DFT results

We ran r2SCAN+D3(BJ) on CuO3Se in P-1 (pressure: 8 GPa) (remark: not the ground state) and found that its cell volume per atom is 11.0 Å3/atom. Measurements on CuO3Se (P21/c) at ambient pressure find a volume of 13.36 Å³/atom (diffraction).

When Ni2Si2Ta in Fmmm is calculated with r2SCAN meta-GGA, the cell volume per atom is 12.7 Å3/atom.

When hexagonal close-packed Ti is calculated with HSE06 hybrid DFT, the cell volume per atom is 17.2 Å3/atom. In the lab, Ti (P63/mmc) shows a volume of 17.64 Å³/atom (diffraction).

When Sr2CrNbO6 in C2/m is calculated with DFT (PBEsol) (remark: not the ground state), the cell volume per atom is 12.0 Å3/atom.

We ran r2SCAN0 on Mg2N2Sr in P-3m1 (under biaxial strain of -1% in the (0001) plane) and found that its cell volume per atom is 13.9 Å3/atom.

When NaHTe in P21/m is calculated with DFT (PBEsol), the cell volume per atom is 23.1 Å3/atom.

We ran LAK on L12 CrPt3 in Pm-3m and found that its cell volume per atom is 15.4 Å3/atom. When it is measured, the volume is 14.52 Å³/atom (diffraction).

When Ag2Te in P212121 is calculated with r2SCAN meta-GGA, the cell volume per atom is 23.3 Å3/atom. As measured, Ag2Te (P21/c) has a volume of 22.61 Å³/atom (diffraction).

We ran PET-MAD-S 1.6 (machine-learned potential) on Hg6S2Se3Te in P1 and found that its cell volume per atom is 29.4 Å3/atom.

When Ni4SeTe3 in R3m is calculated with r2SCAN meta-GGA, the cell volume per atom is 21.5 Å3/atom.

When Ir2Ti2Y in Fmmm is calculated with PET-OMat-S (machine-learned potential), the cell volume per atom is 19.4 Å3/atom.

When Al4GaZn in P4/mmm is calculated with r2SCAN meta-GGA, the cell volume per atom is 15.8 Å3/atom.

We ran HSEsol on GaMg3 in Pm-3m and found that its cell volume per atom is 20.1 Å3/atom.

When BrCl5CsGeTl in Imm2 is calculated with DFT (PBEsol), the cell volume per atom is 28.2 Å3/atom.

When SrGaTlS4 in P4/nbm is calculated with HSE06 hybrid DFT, the cell volume per atom is 25.2 Å3/atom.

When AgHg2LuS2Se2 in Cm is calculated with HISS, the cell volume per atom is 27.5 Å3/atom.